{"formula": "WC-type molybdenum monocarbide", "case": "under 5 GPa pressure", "xc": "PET-OMAD-S (machine-learned potential)", "remark": "without LO-TO splitting", "top zone-centre optical mode [cm-1]": 604}
{"formula": "rock-salt rubidium chloride", "sg": "Fm-3m", "case": "under 0.5 GPa pressure", "xc": "DFT-PBEsol", "remark": "without LO-TO splitting", "top zone-centre optical mode [cm-1]": 121, "observed": "RbCl (Fm-3m): highest zone-centre phonon 118 cm⁻¹ (film, far-infrared transmission)"}
{"formula": "wurtzite zinc sulfide", "sg": "P6_3mc", "case": "under 2.5 GPa pressure", "xc": "PET-OMAD-S (machine-learned potential)", "remark": "without LO-TO splitting", "top zone-centre optical mode [cm-1]": 354, "observed": "ZnS (F-43m) at ambient pressure: highest zone-centre phonon 277 cm⁻¹ (Raman scattering at room temperature)"}
{"formula": "δ′-NbN", "sg": "P63/mmc", "xc": "DFT-PBEsol", "remark": "without LO-TO splitting", "top zone-centre optical mode [cm-1]": 661}